Calculated properties

Within HSE, monoclinic Cu₂HgS₂Se₂Si (C2) is found to have a calculated Eg (direct) of 1.20 eV. Within HSE, orthorhombic CdN₂Si (Pna2₁) is found to have a calculated Eg (direct) of 3.41 eV. Within HSE, monoclinic Cu₂In₂MgS₅ (Cm) is found to have a calculated Eg (direct) of 1.26 eV and a calculated band-gap energy (incl. SOC) of 1.25 eV. tetragonal AgGaS₄Zn₂ (I4̄2m) was studied in HSE, where its calculated Eg (direct) equals 2.72 eV. Within HSE, rhombohedral magnesium orthotellurate (Mg₃TeO₆) (R3̄) is found to have a calculated Eg (direct) of 5.34 eV. Within r2SCAN+U, monoclinic Mn₂O₅V (C2/c) is found to have a calculated Eg (direct) of 0.98 eV. Within HSE, Mg4TeSe3 (R3m) is found to have a calculated Eg (direct) of 2.43 eV. hexagonal Cl₂DyH (P6₃/mmc) was studied in HSE (remark: 4f levels left out), where its calculated Eg (direct) equals 5.39 eV and its calculated band-gap energy (incl. SOC) equals 5.35 eV. Within HSE, tetragonal zinc diphosphide is found to have a calculated Eg (direct) of 2.26 eV. In the lab, it shows a smallest direct gap of 2.46 eV (optical spectra). Within r²SCAN, monoclinic Ba₂CaO₁₅Sr₂Ti₅ (Pm) is found to have a calculated Eg (direct) of 2.69 eV. Y3ScS6 (R-3) was studied in r2SCAN+rVV10, where its calculated Eg (direct) equals 2.86 eV. Zn2VN3 (Cmc21) (no spin) was studied in HSE, where its calculated Eg (direct) equals 2.67 eV and its mass density equals 5.38 g/cm³. When Zn2VN3 (alloy, P63mc) is measured, the band gap is 2.15 eV (film, optical transmittance edge). trigonal CN₂O₂Sm₂ (P3̄m1) was studied in HSE (remark: 4f levels left out), where its calculated Eg (direct) equals 5.05 eV. monoclinic Gd₂O₅Zr (C2/c) was studied in HSE, where its calculated Eg (direct) equals 4.72 eV and its calculated band-gap energy (incl. SOC) equals 4.71 eV. Within HSE, kesterite copper magnesium tin selenide is found to have a calculated Eg (direct) of 1.10 eV, a calculated band-gap energy (incl. SOC) of 1.03 eV, a mass density of 5.01 g/cm³ and a decomposition energy ΔEd (compound minus competing phases) of -2 meV/atom. In experiments on Cu2MgSnSe4 (tetragonal, I-42m), the density is 5.197 g/cm³ (polycrystal, calculated from X-ray cell). DyInO3 (Pnma) was studied in HSE (remark: 4f levels left out), where its calculated Eg (direct) equals 4.30 eV. RbSc5Te8 (C2/m) was studied in HSE, where its calculated Eg (direct) equals 1.17 eV. Hg4Se3S (P3221) was studied in HSE, where its calculated Eg (direct) equals 1.65 eV. Mg4HgS5 (R3m) was studied in HSE, where its calculated Eg (direct) equals 2.28 eV, its calculated band-gap energy (incl. SOC) equals 2.27 eV, its mass density equals 3.26 g/cm³ and its decomposition energy ΔEd (compound minus competing phases) equals 23 meV/atom. Within r²SCAN, rhombohedral In₂MgO₆Sn (R3) is found to have a calculated Eg (direct) of 2.56 eV. triclinic Au₂F₈Th (P1̄) was studied in HSE, where its calculated Eg (direct) equals 3.22 eV. Ba2(CN2)F2 (P-3m1) was studied in HSE, where its calculated Eg (direct) equals 4.81 eV. Within HSE, rhombohedral HgMgSeTe (R3m) is found to have a calculated Eg (direct) of 1.04 eV. Within HSE, tetragonal Al₂GeTe (I4̄2d) is found to have a calculated Eg (direct) of 1.64 eV, a mass density of 3.94 g/cm³ and a decomposition energy ΔEd (compound minus competing phases) of -1 meV/atom.